Calculated properties

Formula & Space group & System & Theory & Remark & Result & experimental value \\
\hline
Pd4Co5Ni & P-6m2 & - & DFT (r2SCAN) & - & D(E) averaged from about 0.2 eV below to about 0.2 eV above EF 0.893 states/eV per atom; near-EF spin polarization -68.07 %; largest local spin magnetic moment μ_spin 2.082 Bohr magnetons & - \\
layered perovskite K2SrTa2O7 & - & -3% [110] uniaxial strain, lateral dimensions fixed & hybrid DFT (HSE06) & - & calculated band gap Eg 3.64 eV & unstrained K2SrTa2O7 (I4/mmm): band gap 3.8 eV (powder, diffuse reflectance) \\
Tl4MnPbF12 & R-3m & under 6 GPa & DFT-PBEsol & - & magnetization M 0.17 μB/atom & - \\
Au2CuPbSe4 & I-42m & - & DFT-PBEsol & - & D(E) averaged from about 0.2 eV below to about 0.2 eV above EF 0.588 states/eV per atom & - \\
Cs4Se2TeS3 & Cc & ordered, space group P1, 38% unlike pairs & hybrid DFT (HSE06) & - & volume per atom 39.3 Å³ per atom & - \\
CS2 & Pbcn & - & HSE06+D3 & - & density ρ 1.390 g cm⁻³; mean nearest-neighbor separation 1.542 Å; lattice constant a 6.092 Å; cell length b 8.017 Å; lattice parameter c 7.450 Å; average distance from the S site to the atoms in its nearest-neighbour shell 1.542 Å & CS2 (Cmce): density 1.554 g/cm³ \\
SrMgAg2In2 & P-3m1 & +1% biaxial strain in the (0001) plane & DFT (r2SCAN) & - & D(E) averaged from about 0.2 eV below to about 0.2 eV above EF 0.401 states/eV per atom; average in-plane normal stress (+ tensile, − compressive) 1.358 GPa & - \\
RuCo3GeSi3 & R3 & -3% biaxial strain in the (0001) plane & DFT-PBEsol & - & volume per atom 11.2 Å³ per atom & - \\
ZrSi6C3Ge4 & Cm & - & MS1 & - & D(E) averaged from about 0.4 eV below to about 0.4 eV above EF 0.211 states/eV per atom & - \\
MnRh3Al2 & P4/mmm & - & DFT-PBEsol & not the ground state & formation energy -0.78 eV atom⁻¹ & - \\
PdPt6Sn4 & P3m1 & - & DFT (r2SCAN) & - & D(E) averaged from about 0.4 eV below to about 0.4 eV above EF 0.381 states/eV per atom & - \\
ScGe3O6H3 & R3m & under 1.5 GPa & DFT (r2SCAN) & - & volume per atom 13.2 Å³ per atom & - \\
SrHOF & P63mc & - & DFT (r2SCAN) & - & formation energy -2.78 eV atom⁻¹ & - \\
Zr3Br2Cl4 & P3m1 & - & BEEF-vdW & - & volume per atom 24.6 Å³ per atom & - \\
C6H11NSe5 & P1 & under 2 GPa & rVV10 & - & CBM effective mass 1.22 m0 & - \\
C3H9ClGe & P21/m & lattice fixed to that of C3H9ClSi & HSE06+D3 & - & mean nearest-neighbor separation 1.230 Å; ⟨d⟩ from the Ge site to its 3 NNs 1.929 Å & - \\
HfTaAl & P63/mmc & lattice fixed to that of TiTaAl & DFT (r2SCAN) & - & mean nearest-neighbor separation 2.675 Å; ⟨d⟩ from the Hf site to its 11 NNs 2.843 Å & - \\
SiGeO4 & Cmmm & - & mBJ & - & calculated direct band gap 4.902 eV & - \\
PtNi8 & I4/mmm & - & PET-OMat-S (machine-learned potential) & - & volume per atom 11.4 Å³ per atom & - \\
HfZrN2 & C2/m & +1% biaxial strain in the (001) plane & PET-OMAD-S (machine-learned potential) & - & volume per atom 11.7 Å³ per atom & - \\
In3Ga2P4As & I-4m2 & - & DFT (r2SCAN) & - & volume per atom 23.9 Å³ per atom & - \\
YPdAu4 & F-43m & - & DFT (r2SCAN) & - & density ρ 14.26 g cm⁻³; mean nearest-neighbor separation 2.875 Å; lattice constant a 7.708 Å; smallest separation between any gold atom and another atom 2.714 Å & - \\
HfPdCu & I4mm & biaxial ε∥ = -0.5%, (110) plane & DFT (r2SCAN) & - & perpendicular strain ε⊥ along the (110) normal 0.297 % & - \\
Ti6PtIn & Pm-3 & - & DFT-PBEsol & - & K0 142 GPa & - \\